NiLa2As2 (I4/mmm, #139); HSE06; ΔHf -1.19 eV per atom
CdMgSe2 (Cm, #8); SCAN (remark: doubtful: it includes the strain energy of another functional's geometry); ΔHf -1.07 eV per atom
MgRbAsBr6 (P312, #149); BEEF-vdW; me* 1.40 m0
ZnCo2V (Fm-3m, #225); vdW-DF-cx; total magnetic moment per atom 0.25 μ_B/atom
MoPt2-type Pt2V, +2% biaxial strain in the (001) plane, other dimensions held; HSE06; wavenumber of the lowest-lying optical phonon at the Brillouin zone centre (negative if imaginary) 99.75 1/cm
Sc3N (R-3c); PBEsol; density of states N(E) averaged over approximately EF ± 0.2 eV 1.319 states/eV per atom
GaFrO2 (I-42d, #122), -1.2% biaxial strain in the (001) plane; PBEsol; static dielectric constant ε0 13.8
SeOF2 (P21/m, #11), at 3 GPa; rVV10; volume 13.7 Å³ per atom [measured: SeOF2 (Pca21) at ambient pressure: volume 16.44 Å³/atom (diffraction)]
hexagonal Y2O3 (P-3m1, #164); r2SCAN (remark: without LO-TO splitting); ω_max(Γ) 503 1/cm [measured: Y2O3 (Ia-3): highest zone-centre phonon 592 cm⁻¹ (powder, Raman)]
VTiAs (P4/nmm, #129); SOGGA; volume 15.2 Å³ per atom
Zn2NaKAs2 (P-3m1, #164); LDA (VWN); calculated E_gap 0.27 eV
NbAlBa2O6 (P4/mmm, #123); r2SCAN; volume 12.9 Å³ per atom
Ir2Si (Fm-3m, #225); LDA; B0 288 GPa
Hg4CdSe2Te3 (R3m, #160); MACE-MPA-0 (machine-learned potential); B0 37 GPa
SnMnTl2Te4 (I-42m, #121); CAM-B3LYP; total magnetic moment per atom 0.00 μ_B/atom
HfSrO3 (Cmcm, #63), +2% biaxial strain in the (001) plane; PBEsol; strain energy per atom 10.12 meV per atom; avg. in-plane stress (+ = tension) 6.001 GPa
Mg4LaSi3 (P4/mmm); HISS; volume 21.2 Å³ per atom
PtWHfS6 (P3m1, #156); r2SCAN; density of states N(E) averaged over approximately EF ± 0.2 eV 0.171 states/eV per atom
WMoS6 (P4/n, #85); r2SCAN (remark: doubtful: it relaxed to a cell whose proportions differ from the given one's by over 8%); me* 0.90 m0
monoclinic ZrO2 (P21/c), at 10 GPa; PBEsol (remark: without LO-TO splitting); ω_max(Γ) 744 1/cm [measured: ZrO2 (monoclinic, P21/c) at ambient pressure: highest zone-centre phonon 757 cm⁻¹ (highest Raman-active mode, Raman spectroscopy)]
KIrS2 (P-3m1); PET-OMat-S (machine-learned potential); ΔHf -0.71 eV per atom
V2Ta5 (R-3m, #166); PET-OMAD-S (machine-learned potential); volume 16.4 Å³ per atom
NiCu2 (I4/mmm); vdW-DF-C09 (remark: without LO-TO splitting); ω_max(Γ) 293 1/cm
ScCo (Pm-3m); r2SCAN+rVV10; largest atomic spin magnetic moment 1.045 Bohr magnetons